Computed values

crystal	space group	system	functional	remark	result	observed
triclinic Zn6S2TeSe3	P1	-	optB86b-vdW	-	computed direct band gap 1.281 eV	-
orthorhombic indium monobromide	Cmcm	-	PBEsol	-	average volume per atom 30 Å^3/atom	volume 32.67 Å³/atom (diffraction)
tetragonal Cs2SrF4	I4/mmm	-1% isotropic strain within the (001) plane	WC	-	computed bandgap energy 5.8 eV	-
tetragonal Y3ScPt4	P4/mmm	-	HSE06	doubtful	N(E) within ~0.2 eV of E_F 0.406 states/eV per atom	-
SrHg2Ga2	I4/mmm	-	r2SCAN	-	average volume per atom 24 Å^3/atom	-
MnNi2Al	Fm-3m	-	HISS	-	magnetic moment 1.5 μ_B/atom	-
Ba2AuP	Fm-3m	-	PBEsol	-	average volume per atom 29 Å^3/atom	-
ilmenite cadmium metastannate	-	+2.4% isotropic strain within the (10-10) plane	PBEsol	doubtful	static relative permittivity 14	-
cubic TiCo2Ge	Fm-3m	+1% isotropic strain within the (110) plane	PET-OMat-S (machine-learned potential)	without LO-TO splitting	highest Γ-point phonon frequency 249 cm^-1	-
tetragonal TiZnGa2	P4/mmm	-	MACE-MPA-0 (machine-learned potential)	-	formation enthalpy -0.4 eV/atom	-
trigonal Cd3HgZn2Se6	P3m1	-	r2SCAN	-	D_calc 5.891 g/cm3; average distance from each atom to its closest neighbor 2.554 angstrom; lattice parameter a 4.220 angstrom; unit-cell parameter c 20.88 angstrom; average Se-site bond length (4 nearest neighbors) 2.596 angstrom	-
trigonal MgLaPt2Al2	P-3m1	-	HSE12s+SOC	-	N(E) within ~0.2 eV of E_F 0.487 states/eV per atom	-
trigonal Ba3Se2Te	P-3m1	-	PBEsol+D3	-	average volume per atom 37 Å^3/atom	-
monoclinic Cs3RbLi2P2	Pm	uniaxial strain ε = -1.5% along [100]	HSEsol	-	computed bandgap energy 1.5 eV	-
tetragonal NiAu2Zn3	P4/mmm	-	r2SCAN	-	lattice parameter a 2.988 angstrom; unit-cell parameter c 9.594 angstrom; D_calc 12.58 g/cm3; average distance from each atom to its closest neighbor 2.612 angstrom	-
WC-type zirconium monosulfide	P-6m2	+2% isotropic strain within the (10-10) plane	r2SCAN	-	average volume per atom 18 Å^3/atom	unstrained ZrS (P4/nmm): volume 19.88 Å³/atom (diffraction)
monoclinic lutetium disilicate	C2/m	-	WC	-	average volume per atom 13 Å^3/atom	volume 12.51 Å³/atom (293 K, diffraction)
triclinic MgBeCu2F8	P-1	-	HSE06	-	D_calc 4.123 g/cm3; lattice parameter a 4.600 angstrom; mean Mg–neighbor distance (6 nearest neighbors) 1.996 angstrom; mean Be–neighbor distance (6 nearest neighbors) 1.829 angstrom	-
rhombohedral Ti3N	R-3c	-	PBEsol	-	bulk elastic modulus 167 GPa	-
monoclinic scandium orthoniobate	C2/c	-	HSE06	doubtful	hole conductivity effective mass (directional harmonic mean) 2.406 m₀	-
tetragonal KScO2	P4/nmm	-	LDA	-	average volume per atom 16 Å^3/atom	-
cubic HfW	Fd-3m	-	HSE06	without LO-TO splitting	highest Γ-point phonon frequency 165 cm^-1	-
Sc3CoIn2	P4/mmm	-2.4% biaxial strain in the (110) plane	PBEsol	-	electron spin polarization in an energy window around E_F -5.16 %; maximum spin magnetic moment on a single atom 0.825 μB; avg. in-plane stress (+ = tension) -4.455 GPa	-
cubic Ir7In	Fm-3m	-	rVV10	-	average volume per atom 16 Å^3/atom	-
monoclinic hafnium zirconate	Pc	-0.5% isotropic strain within the (001) plane	PBEsol	-	frequency of the lowest Γ-point optical mode (negative values denote imaginary frequencies) 128.6 cm^-1; ε_∞ (isotropic average) 5.333; directionally averaged long-wavelength refractive index 2.309	-
orthorhombic Sc3SeS2	Immm	-	HISS+SOC	-	N(E) within ~0.2 eV of E_F 0.391 states/eV per atom	-
CsRbSe	P42/mmc	-	r2SCAN	-	frequency of the lowest Γ-point optical mode (negative values denote imaginary frequencies) 41.75 cm^-1	-
Pb3Se4	C2/m	-	rVV10	-	computed bandgap energy 0.0 eV	-
tetragonal MgSnSb2	I-42d	-	PET-OMAD-S (machine-learned potential)	without LO-TO splitting	highest Γ-point phonon frequency 253 cm^-1	-
Si10GeC	Cm	-	r2SCAN+SOC	-	average volume per atom 18 Å^3/atom	-
Hf2ZrS6	P-31m	-	PET-OMAD-S+D3(BJ) (machine-learned potential)	-	mean κ_lat (T = 300 K) 7.292 W m-1 K-1; κ_L (⊥ c, 300 K) 9.452 W m-1 K-1; lattice thermal conductivity in the c direction at 300 K 2.974 W m-1 K-1; isotopically pure lattice thermal conductivity κ_pure at 300 K, averaged over x, y and z 7.355 W m-1 K-1	-
CaRuZn	Imma	-	r2SCAN	-	N(E) within ~0.2 eV of E_F 0.536 states/eV per atom; orientationally averaged unscreened plasma frequency 4.271 eV; direction-averaged resistivity scaling figure of merit (ρ_0λ) 13.78 10⁻¹⁶ Ω m²	-